Within GGA-PBEsol, Ti₂Pd₃Pt₃ (R-3m) (1:1 superlattice) is found to have a formation energy per atom of -0.80 eV atom⁻¹. Within r²SCAN, Co₂NiCuAl₂In₂ (Pmm2) (1:1 superlattice) (remark: doubtful: it includes the strain energy of another functional's geometry) is found to have a formation energy per atom of -0.13 eV atom⁻¹. Mg₂SiAl₂ (P2/m) was studied in HSE06, where its formation energy per atom equals 0.09 eV atom⁻¹. YCoFeGe₂ (I-4m2) was studied in r²SCAN, where its formation energy per atom equals -0.46 eV atom⁻¹. Within WC, AgInS₂ (R-3m) is found to have a formation energy per atom of -0.45 eV atom⁻¹. Co₂ZnSi (P4/mmm) was studied in MS1 (remark: doubtful: it includes the strain energy of another functional's geometry), where its formation energy per atom equals -0.31 eV atom⁻¹. PtCu3 (I4/mmm) was studied in GGA-PBEsol, where its formation energy per atom equals -0.13 eV atom⁻¹. When PtCu3 (Pm-3m) is measured, the formation enthalpy is -43.19 kJ/mol (powder, direct synthesis calorimetry). Sr₂Ag₂Pd₂ZnGe₃ (P2) (2:2 superlattice) was studied in r²SCAN, where its formation energy per atom equals -0.50 eV atom⁻¹. Within GGA-PBEsol, CrFeIr₂ (Pmm2) (1:1 superlattice) is found to have a formation energy per atom of -0.19 eV atom⁻¹. ZrNi₂Si₂ (I4/mmm) was studied in r²SCAN, where its formation energy per atom equals -0.85 eV atom⁻¹. Cd₄SeTe₃ (R3m) was studied in GGA-PBEsol, where its formation energy per atom equals -0.41 eV atom⁻¹. Within GGA-PBEsol, PdCu3 (I4/mmm) is found to have a formation energy per atom of -0.08 eV atom⁻¹. Rb₂ZrBr₆ (Fm-3m) was studied in r²SCAN, where its formation energy per atom equals -2.00 eV atom⁻¹. LaCdSi (I4₁md) was studied in r²SCAN, where its formation energy per atom equals -0.56 eV atom⁻¹. Within revTPSS, ZnInPO (Pmc2₁) (remark: doubtful: it includes the strain energy of another functional's geometry) is found to have a formation energy per atom of -0.65 eV atom⁻¹. HfZrNi₂Cu₂Al₂ (P-3m1) (2:2 superlattice) was studied in HSE06, where its formation energy per atom equals -0.51 eV atom⁻¹. Mo₂IrPt₅ (Amm2) was studied in r²SCAN, where its formation energy per atom equals -0.24 eV atom⁻¹. Tl2Al2P2SbAs (Pm) (2 + 2 superlattice) was studied in r²SCAN, where its formation energy per atom equals -0.15 eV atom⁻¹. Nb₂Ti₂MoWCo₂ (Pma2) (2:2 superlattice) was studied in GGA-PBEsol, where its formation energy per atom equals -0.15 eV atom⁻¹. Within r²SCAN, Fe₃Ir (P6₃/mmc) (remark: doubtful: a missing or small moment may come from starting with too little spin, or none) is found to have a formation energy per atom of 0.43 eV atom⁻¹. AgCuAuI₂Br₂ (C2) (1:1 superlattice) was studied in MACE-MPA-0 (machine-learned potential), where its formation energy per atom equals -0.32 eV atom⁻¹. Within r²SCAN, Sc3InSe3S3 (R3) (2 + 2 superlattice) is found to have a formation energy per atom of -1.69 eV atom⁻¹. HfVS4 (P-3m1) was studied in r2SCAN+rVV10 (remark: doubtful: it includes the strain energy of another functional's geometry), where its formation energy per atom equals -1.42 eV atom⁻¹. ScPtPdCd (I-4m2) was studied in GGA-PBEsol, where its formation energy per atom equals -0.80 eV atom⁻¹. NaCaSb (F-43m) was studied in HSE06, where its formation energy per atom equals -0.87 eV atom⁻¹. Within GGA-PBEsol, TiCo (Pm-3m) is found to have a formation energy per atom of -0.41 eV atom⁻¹. As measured, it has a formation enthalpy of -82.6 kJ/mol (298 K, direct synthesis calorimetry). Within WC, Cu2Ni2InSb (Imm2) (1 + 1 superlattice) (remark: doubtful: it includes the strain energy of another functional's geometry) is found to have a formation energy per atom of 0.03 eV atom⁻¹. Within GGA-PBEsol, BaFeCoP2 (I-4m2) is found to have a formation energy per atom of -0.95 eV atom⁻¹. Within LDA, MoWAg₂CuAl₃ (P4mm) (1:1 superlattice) (remark: doubtful: it includes the strain energy of another functional's geometry) is found to have a formation energy per atom of 0.16 eV atom⁻¹. CsRb₃Pt₂Bi₄ (Amm2) was studied in vdW-DF (remark: doubtful: it includes the strain energy of another functional's geometry), where its formation energy per atom equals -0.42 eV atom⁻¹. V₆MoFe (Pm-3) was studied in MACE-MPA-0 (machine-learned potential), where its formation energy per atom equals -0.04 eV atom⁻¹. Within optB86b-vdW, Cr3Si-type Ti₃Pt (remark: doubtful: it includes the strain energy of another functional's geometry) is found to have a formation energy per atom of -0.67 eV atom⁻¹.